## rhombohedral BaPb2Ta2O8 (R3m)
HSE06 results
average volume per atom: 17 A^3/atom

## W2Co3PtNi2 (Pmm2)
MACE-MPA-0 (machine-learned potential) results
average volume per atom: 12 A^3/atom

## orthorhombic vanadium monotelluride (Cmcm), under biaxial strain of +1% in the (001) plane
PBEsol results
average volume per atom: 21 A^3/atom
experiment: unstrained VTe (P63/mmc): volume = 20.61 Å³/atom (diffraction)

## monoclinic Sb2RuFeO6 (Cm), -4.5% axial strain in the [100] direction
PBEsol results
average volume per atom: 13 A^3/atom

## triclinic C9Cl5N (P-1)
SevenNet-0+D3(BJ) (machine-learned potential) results
average volume per atom: 18 A^3/atom

## monoclinic Tl2CdTe2 (P21/m)
r2SCAN results
average volume per atom: 37 A^3/atom

## tetragonal Sr4WSnO8 (P4/mmm)
PBEsol results
average volume per atom: 14 A^3/atom

## hexagonal PuGa2 (P6/mmm)
r2SCAN results
average volume per atom: 20 A^3/atom

## Ca2Nb2O7 (P21)
r2SCAN results
average volume per atom: 13 A^3/atom
experiment: volume = 12.75 Å³/atom (diffraction)

## orthorhombic Mo3Pt5 (Pmm2), +2.4% axial strain in the [100] direction
PET-OMat-S (machine-learned potential) results
average volume per atom: 16 A^3/atom

## trigonal HfZr3Sb2As2 (P3m1)
HSEsol results
average volume per atom: 21 A^3/atom

## orthorhombic Sc4GeTe3 (Cmmm), ordered, space group Cmmm
MACE-MPA-0 (machine-learned potential) results
average volume per atom: 25 A^3/atom